First-principles data

DFT (PBEsol) gives In₂Al₄P₃Sb₃ [P3m1] (under biaxial strain of -3% in the (0001) plane) a total energy per atom referenced to zero strain of 19.42 meV per atom and a mean in-plane stress σ∥ (positive = tensile) of -3.976 GPa. r2SCAN+D3(BJ) gives Ca2UAs2O10 [C2/m] a calculated bandgap of 2.31 eV. WC predicts that LiAgTlAlS₄ [I4̄] has an electron effective mass of 0.29 m0. SevenNet-l3i5 (machine-learned potential) gives FeCo₃ [I4/mmm] a bulk elastic modulus of 160 GPa. r2SCAN meta-GGA gives LiLuO₂ [I4₁/amd] (under biaxial strain of +1.5% in the (110) plane) a volume per atom of 12.1 A^3/atom. DFT (PBEsol) predicts that Ga₄AlP₅ [I4̄m2] (3 GPa) has a strong-absorption edge at α = 10 × 10⁴ cm⁻¹ of 2.832 eV, a 589 nm reflectivity of 32.88 %, a RI at 589 nm of 3.688, a 589 nm extinction coefficient of 0.029 and a 193 nm extinction coefficient of 2.901. HSE06 hybrid DFT predicts that TiCu₂ [Cmcm] (+0.75% uniaxial strain parallel to [001]) has a calculated bandgap of 0.00 eV. MACE-MPA-0 (machine-learned potential) predicts that Fe₅Co₅PtNi [Imm2] (under biaxial strain of +1% in the (001) plane) has a total energy per atom referenced to zero strain of 0.985 meV per atom and a mean in-plane stress σ∥ (positive = tensile) of 1.340 GPa. SevenNet-l3i5 (machine-learned potential) predicts that Ta7Co6 [R-3m] (-1% biaxial strain in the (0001) plane) has a volume per atom of 14.3 A^3/atom. r2SCAN+D3(BJ) gives S₂As₂O₉ [P2₁/c] (2 GPa) a volume per atom of 12.7 A^3/atom. Experiment gives S2As2O9 (P21/c) at ambient pressure a volume of 14.13 Å³/atom (diffraction). TM predicts that MgMoF6 [P63/mmc] has a D(E) averaged from about 0.4 eV below to about 0.4 eV above EF of 0.358 states/eV per atom, an electron spin polarization in an energy window around EF of 88.20 % and a maximum spin magnetic moment on a single atom of 1.563 μ_B. HSE06 hybrid DFT gives Mg₂HgO₃ [C2/m] a calculated min. direct gap of 1.156 eV. HSE06 hybrid DFT gives Mg₂Cd₂ZnS₅ [Imm2] a calculated bandgap of 3.11 eV. HSE06 hybrid DFT gives LaCoIr [Imma] a D(E) averaged from about 0.2 eV below to about 0.2 eV above EF of 0.371 states/eV per atom. r2SCAN meta-GGA gives GaVO₄ [C2/m] a density of 4.502 g/cm³, a ⟨dNN⟩ of 1.780 Å, a lattice constant a of 12.06 Å, a cell parameter along the b axis of 3.627 Å, a cell length c of 6.529 Å and a conventional unit cell angle β of 107.5 deg. r2SCAN meta-GGA predicts that YCrO3 [Pnma] (-0.8% uniaxial strain along [100]) (remark: not the ground state) has a volume per atom of 11.0 A^3/atom. r2SCAN meta-GGA predicts that In₄SnSb₂Se [C2] has a density of 5.452 g/cm³ and a ⟨dNN⟩ of 2.793 Å. MACE-MPA-0 (machine-learned potential) predicts that SiO₂ [Cc] (under biaxial strain of +1.5% in the (001) plane) has a total energy per atom referenced to zero strain of 1.444 meV per atom and a mean in-plane stress σ∥ (positive = tensile) of 0.964 GPa. vdW-DF-cx predicts that PoSbBr [P3m1] (remark: without LO-TO splitting) has a highest optical phonon frequency at Γ of 175 cm^-1. DFT (PBEsol) gives Sc₅SeP₄ [R3̄m] a formation energy of -1.63 eV per atom. EV93 predicts that CaK₂I₄ [C2/m] (with the lattice vectors of CaTl₂I₄) (remark: doubtful) has a directionally averaged hole effective mass (harmonic mean) of 1.565 m0. DFT (PBEsol) gives Zr3TaIn2C2 [P3m1] an elastic stiffness coefficient c33 of 239.1 GPa, an elastic stiffness coefficient c44 of 93.68 GPa, a Poisson's ratio (Hill) of 0.237, a speed of sound (longitudinal, polycrystalline) of 5.456 km/s, an isotropic aggregate VS of 3.203 km/s and a θD from elastic constants of 409.9 K. PET-OMat-S (machine-learned potential) gives PbMg₄Se₂Te₃ [I4̄m2] a volume per atom of 33.6 A^3/atom. r2SCAN+rVV10 gives La₂Co₂Ga [R3̄m] (with the lattice vectors of La₂Co₂Si) a D(E) averaged from about 0.2 eV below to about 0.2 eV above EF of 1.009 states/eV per atom. WC gives Mo₅Pd [P4/mmm] (with the lattice vectors of Ta₅Pd) a D(E) averaged from about 0.2 eV below to about 0.2 eV above EF of 1.217 states/eV per atom. HSE06 hybrid DFT gives CuCoSnSe4 [Imma] a calculated bandgap of 0.60 eV. r2SCAN meta-GGA predicts that Sc2Pt8P [P4/mmm] has a formation energy of -1.00 eV per atom. r2SCAN meta-GGA gives FeAl [Pnma] (remark: doubtful) a volume per atom of 12.8 A^3/atom. In the lab, FeAl (Pm-3m) shows a volume of 12.32 Å³/atom (diffraction). HSE06 hybrid DFT gives K₂TlPO₄ [Imm2] (under biaxial strain of -1.5% in the (001) plane) a volume per atom of 17.3 A^3/atom. DFT (PBEsol) predicts that MnFeCoNi [Pmm2] (on the lattice of MnFePtNi) has a ⟨dNN⟩ of 2.577 Å and a ⟨dNN⟩ (Co site, 12-fold coordination) of 2.588 Å. SG4 gives Co2TaSi2 [I4/mmm] (-2.4% biaxial strain in the (100) plane) a volume per atom of 12.1 A^3/atom. M06-HF predicts that Sr2NaAuO4 [P4/mmm] has a calculated bandgap of 9.64 eV.